At the r²SCAN level, rock-salt manganese mononitride shows a ΔHf of -0.59 eV/atom.

At the r²SCAN level, B3 magnesium oxide shows a computed minimum direct band gap of 4.33 eV. In experiments on MgO (Fm-3m), the band gap is 7.8 eV.

At the r2SCAN+rVV10 level, a (10-11)-oriented Co3MnMgGe surface in P63mc, #186 shows a surface energy σ of 2.05 J m-2.

At the HSE06 level, SiB2O5 in Pbam, #55 shows a computed band gap of 8.38 eV.

According to r²SCAN, the (11-1) surface of SiB12C2 in Cm (remark: may be polar) has a surface energy σ of 2.08 J m-2.

At the r²SCAN level, Ca2NaSe in P4/nmm, #129 shows an incompressibility of 20 GPa.

According to r2SCAN+rVV10, BiAg2GeO5 in P-1, #2 has a total magnetic moment per atom of 0.00 μB/atom.

According to r²SCAN, WFeBa3N5 in Pnma, #62 has a computed minimum direct band gap of 1.45 eV.